{"formula": "RuIr3", "sg": "I4/mmm", "xc": "DFT-r2SCAN", "mean atomic volume [Å³/atom]": 14.0}
{"formula": "Ni3Pb", "sg": "Pm-3m", "case": "on the lattice of Pt3Pb", "xc": "DFT-r2SCAN", "remark": "without LO-TO splitting", "highest phonon wavenumber at q = 0 (without LO–TO splitting) [cm-1]": 110}
{"formula": "TaIrPtAl", "sg": "R3m", "xc": "DFT-PBEsol", "highest phonon frequency at q = 0 for the cell used in the calculation [cm-1]": 255.4}
{"formula": "W3Ta8Mo", "sg": "Immm", "case": "pressurized to 16 GPa", "xc": "DFT-r2SCAN", "lattice parameter a [Å]": 4.505, "lattice parameter b [Å]": 6.379, "length of lattice vector c [Å]": 13.49, "D_calc [g cm⁻³]": 17.95, "average nearest-neighbor distance [Å]": 2.739, "shortest W nearest-neighbour distance [Å]": 2.743}
{"formula": "Al3Ni2", "sg": "Immm", "case": "-1% biaxial strain in the (100) plane", "xc": "DFT-r2SCAN", "density of electronic states g(E) within roughly 0.2 eV on either side of the Fermi level [states/eV per atom]": 0.410, "total energy per atom referenced to zero strain [meV/atom]": 2.059, "average in-plane stress (tensile positive) [GPa]": -2.682}
{"formula": "PtPdAgMg", "sg": "Pmmm", "xc": "DFT-HSE06", "remark": "without LO-TO splitting", "highest phonon wavenumber at q = 0 (without LO–TO splitting) [cm-1]": 243}
{"formula": "HfPt3S8", "sg": "P-3m1", "case": "under biaxial strain of +3% in the (0001) plane, other dimensions fixed", "xc": "SG4", "calculated direct gap Eg,dir [eV]": 0.962}
{"formula": "ZnAlAsSe", "sg": "R3m", "xc": "PET-OMat-S (machine-learned potential)", "Hill shear modulus [GPa]": 34.32, "Hill-averaged Young's modulus [GPa]": 86.48, "C11 [GPa]": 111.2, "C12 [GPa]": 37.11, "C13 [GPa]": 30.21, "C33 [GPa]": 122.9}
{"formula": "L12 TiCo3", "sg": "Pm-3m", "case": "(110) in-plane biaxial strain of -1.2%", "observed": "unstrained TiCo3 (Pm-3m): volume = 11.38 Å³/atom (diffraction)", "xc": "DFT-PBEsol", "remark": "doubtful: the cells may be in different spin or electronic states, so their differences needn't come from the stated change", "mean atomic volume [Å³/atom]": 10.9}
{"formula": "SnSTe", "sg": "P3m1", "xc": "HSE06+D3(BJ)", "calculated band gap [eV]": 0.00}
{"formula": "GeTe2", "sg": "P21/c", "case": "pressurized to 6 GPa", "xc": "DFT (LDA)", "lowest ω_opt(Γ) (< 0 if imaginary) [cm-1]": 12.18}
{"formula": "ZnO", "sg": "F-43m", "case": "uniaxially strained by -2.4% along [001]", "observed": "unstrained ZnO (P63mc): volume = 11.80 Å³/atom (diffraction)", "xc": "DFT-PBEsol", "mean atomic volume [Å³/atom]": 11.8}
{"formula": "Ru4CoNi5", "sg": "P2/m", "xc": "DFT-r2SCAN", "remark": "doubtful", "mean atomic volume [Å³/atom]": 12.1}
{"formula": "CuCrO2", "sg": "Cmcm", "case": "uniaxially strained by -1.5% along [100]", "xc": "optPBE-vdW", "net magnetic moment μ [μ_B/atom]": 0.00}
{"formula": "TiPtGa", "sg": "P63/mmc", "xc": "HISS+SOC", "calculated band gap [eV]": 0.00}
{"formula": "Nb6IrSn", "sg": "Pm-3", "xc": "r2SCAN+SOC", "mean atomic volume [Å³/atom]": 17.8}
{"formula": "LiRbHgTe", "sg": "F-43m", "xc": "B3LYP", "optical absorption threshold at 10 per micron [eV]": 2.880, "reflectivity R(λ = 589 nm) [%]": 24.14, "n at 589 nm": 2.932, "optical extinction coefficient at a wavelength of 589 nm": 0.000, "n at 193 nm": 2.273, "optical extinction coefficient at a wavelength of 193 nm": 1.129}
{"formula": "Mn3Pt", "sg": "Pm-3m", "observed": "Mn3Pt (cubic L1_2, Pm-3m): band gap = 0 eV (metallic, no gap)", "xc": "PBEsol+SOC", "calculated band gap [eV]": 0.00}
{"formula": "K2SiGeH6", "sg": "Pm", "xc": "DFT-r2SCAN", "E_form [eV/atom]": -0.18}
{"formula": "CdZnPb2Sb4", "sg": "I-4", "xc": "HISS", "mean atomic volume [Å³/atom]": 34.0}
{"formula": "MgBe3Se4", "sg": "P63mc", "xc": "DFT-PBEsol", "signed birefringence (nε − nω)": 0.022}
{"formula": "K4SiGeSb4", "sg": "I222", "case": "with the lattice vectors of K4SiGeAs4", "xc": "DFT-HSE06", "calculated band gap [eV]": 0.75}
{"formula": "NaVCl3", "sg": "P63/mmc", "xc": "DFT-PBEsol", "remark": "not the ground state; doubtful: it relaxed to a cell whose proportions differ from the given one's by over 8%", "maximum site-projected spin moment [μ_B]": 1.995}
{"formula": "Ti2CuGe", "sg": "P4/mmm", "case": "with the lattice vectors of Ti2CuSn", "xc": "DFT-PBEsol", "density of electronic states g(E) within roughly 0.2 eV on either side of the Fermi level [states/eV per atom]": 1.021, "⟨vF⟩ [10⁵ m/s]": 2.832}
{"formula": "TaPd", "sg": "P4/mmm", "xc": "optB88-vdW", "remark": "without LO-TO splitting", "highest phonon wavenumber at q = 0 (without LO–TO splitting) [cm-1]": 174}
{"formula": "TiCu2Al", "sg": "P4mm", "xc": "MACE-MPA-0 (machine-learned potential)", "C44 [GPa]": 96.69, "νH": 0.322, "longitudinal sound velocity vl (polycrystalline) [km/s]": 5.704, "transverse sound velocity vt of the polycrystalline aggregate [km/s]": 2.925, "Debye characteristic temperature from elastic data [K]": 405.2}
{"formula": "Ag3CuAl4", "sg": "P4/mmm", "xc": "DFT-PBEsol", "mean atomic volume [Å³/atom]": 15.4}
{"formula": "ZrTaGa4Al6", "sg": "I-42m", "xc": "rSCAN", "density of electronic states g(E) within roughly 0.4 eV on either side of the Fermi level [states/eV per atom]": 0.377}
{"formula": "In5AlP4As2", "sg": "P3m1", "xc": "r2SCAN+D3(BJ)", "mean atomic volume [Å³/atom]": 25.3}
{"formula": "Sr2CuInO3S", "sg": "P4/nmm", "xc": "DFT-r2SCAN", "effective mass of electrons [m₀]": 0.26}
{"formula": "RuRh2Ag", "sg": "P4/mmm", "xc": "DFT-PBEsol", "Debye characteristic temperature from elastic data [K]": 428.9}
{"formula": "ZrCr2Mn", "sg": "F-43m", "xc": "DFT-r2SCAN", "density of electronic states g(E) within roughly 0.2 eV on either side of the Fermi level [states/eV per atom]": 0.741, "⟨vF⟩ [10⁵ m/s]": 3.810}